Simulation summary

According to HSE06+D3(BJ), Sb_Pt in 1T-PtSe2 (space group P-3m1) (1 in 9) (remark: doubtful: it relaxed to a cell whose proportions differ from the given one's by over 8%) has a density of states N(E) averaged over approximately E_F ± 0.4 eV of 0.226 states/eV per atom.
At the HSE level, the (11-20) SnGe3Se3Te surface (space group R3m) (10.1 Å film) shows a surface energy per unit area of 0.25 J/m².
At the GGA-PBEsol level, the (010) Y2Zr2O7 surface (space group C2/m) (4.7 Å film) shows a conduction band minimum below the vacuum level of 1.85 eV.
According to HSE, P_O (next to 3 V) in CaV2O5 (space group P2_1/m) (1 in 20) has a substitution energy E_sub of 6.89 eV.
At the DFT-LDA level, MgRh4Al3 (space group P4/mmm) shows a density of states N(E) averaged over approximately E_F ± 0.4 eV of 0.187 states/eV per atom.
At the HISS level, Al_Ga (site 3 of 3) in Ca2Zn3Ga4Si (space group C222) (1 in 12) shows a density of states N(E) averaged over approximately E_F ± 0.4 eV of 0.192 states/eV per atom.
According to r²SCAN, the (100) TaSi2C3 surface (space group I-4m2) (4.8 Å film) has a work function Φ of 4.54 eV.
According to MS-B86bl, neutral V_Nb in a sheet of PtNb2S6 (27-atom cell) has a work function Φ of 4.96 eV.
According to MACE-MPA-0 (machine-learned potential), Heusler MnRu2Sb has a volume of 15.1 Å³/atom.
At the HSE level, In_Al (site 1 of 3) in TiAl5 (space group C2/m) (1 in 30) shows a density of states N(E) averaged over approximately E_F ± 0.4 eV of 0.478 states/eV per atom.
At the r²SCAN level, neutral V_In (site 1 of 5) in CaLa3In12 (space group P4/mmm) (32-atom cell) shows a density of states N(E) averaged over approximately E_F ± 0.4 eV of 0.468 states/eV per atom.
At the HLE16 level, NaRuF6 (space group R-3) shows a maximum spin magnetic moment on a single atom of 2.287 μB.
According to r²SCAN, neutral V_Ti (next to 4 C and 2 O) in Ti4C3O (space group Cmmm) (32-atom cell) has a mean outward displacement of first-shell atoms from the defect site of 0.091 Å and a maximum atomic displacement in the host lattice of 0.135 Å.
According to PET-OMat-S (machine-learned potential), Cs2GeBr4ClI (space group I4mm) has a volume of 39.1 Å³/atom.
According to GGA-PBEsol, a (311) film of AuAl2 (about 13 Å thick) has a lattice parameter a of 4.245 Å, a b lattice parameter of 14.08 Å, an average nearest-neighbour interatomic distance of 2.567 Å and a thickness d from the bottommost to the topmost atom of 11.54 Å.
According to GGA-PBEsol, N_O (next to 1 Hf and 2 Zr) in HfZr2TiO8 (space group C2/m) (1 in 24) (remark: doubtful: the cell isn't fully relaxed) has a computed widest DOS gap near the Fermi level E_F of 1.829 eV and a computed electronic gap between occupied and empty levels of 0.510 eV.
At the DD-PBE0 level, CsMgAgSe2 (space group C2/m) shows a computed widest DOS gap near the Fermi level E_F of 3.512 eV and a computed electronic gap between occupied and empty levels of 3.512 eV.
According to HSE, the (110) ZrRuIrAl surface (space group F-43m) (4.4 Å film) has a computed energy gap of 0.00 eV.
At the vdW-DF2 level, the (10-11) Pd2Ni3 surface (space group R-3m) (6.8 Å film) shows a density of states N(E) averaged over approximately E_F ± 0.2 eV of 1.666 states/eV per atom, a DOS spin polarization near E_F of -56.83 % and a maximum spin magnetic moment on a single atom of 0.756 μB.
At the r2SCAN+rVV10 level, NiN2S2 (space group C2/m) shows a lattice parameter a of 5.747 Å, a b lattice parameter of 3.312 Å and a c-axis lattice parameter of 9.362 Å.
According to HSE, W_Zn in kesterite-type Cu2ZnGeS4 (1 in 4) has a computed widest DOS gap near the Fermi level E_F of 0.656 eV, a computed electronic gap between occupied and empty levels of 0.420 eV, a M_tot per cell of 0.000 μB and a maximum spin magnetic moment on a single atom of 0.000 μB. As measured, undoped Cu2ZnGeS4 (I-4) has a band gap of 2.25 eV (single crystal, spectroscopic ellipsometry at room temperature).
According to MS1, the (001) NaFeGe2O6 surface (space group C2/c) (7.9 Å film) (remark: not the ground state) has a conduction band minimum below the vacuum level of 6.30 eV.
According to DFT-LDA, As_Se (site 4 of 4) in VMo2NbSe8 (space group P-6m2) (1 in 24) (remark: doubtful: it includes the strain energy of another functional's geometry) has a substitution energy E_sub of 1.62 eV.
At the GGA-PBEsol level, BaPtO3 (space group P6_3mc) shows an E_f of -1.61 eV per atom.
At the r²SCAN level, Ta2WV3C6 (space group C2/m) shows a lattice parameter a of 15.80 Å, a b lattice parameter of 3.049 Å and a c-axis lattice parameter of 5.239 Å.
According to MEAM (force field), the (100) D022 WNi3 surface (3.5 Å film) has a surface energy per unit area of 2.10 J/m².
According to PET-MAD-S 1.6 (machine-learned potential), the (11-20) SrGaSiH surface (space group P3m1) (8.3 Å film) has a surface energy per unit area of 0.90 J/m².
At the GGA-PBEsol level, CdZn3S3Se (space group Amm2) shows a computed widest DOS gap near the Fermi level E_F of 1.040 eV and a computed electronic gap between occupied and empty levels of 1.040 eV.
According to vdW-DF-C09, Ca2LaTaO6 (space group C2/m) has a computed energy gap of 3.34 eV.
At the r²SCAN level, Be_Al in B2 RuAl (space group Pm-3m) (6.25% Be) shows a density of states N(E) averaged over approximately E_F ± 0.4 eV of 0.744 states/eV per atom.
According to r2SCAN+SOC, neutral V_Pd (8-fold site) in Ti3Pd4 (space group R-3) (28-atom cell) has a density of states N(E) averaged over approximately E_F ± 0.4 eV of 0.954 states/eV per atom.
At the DD-RSH-CAM level, Zn12SbAs7O24 (space group P1) shows a computed energy gap of 6.36 eV.